compound  functional  atomic volume [Å3/atom]  experiment
rutile hafnia  CHGNet 0.3.0 (machine-learned potential)  12.7  HfO2 (P21/c): volume = 11.53 Å³/atom (diffraction)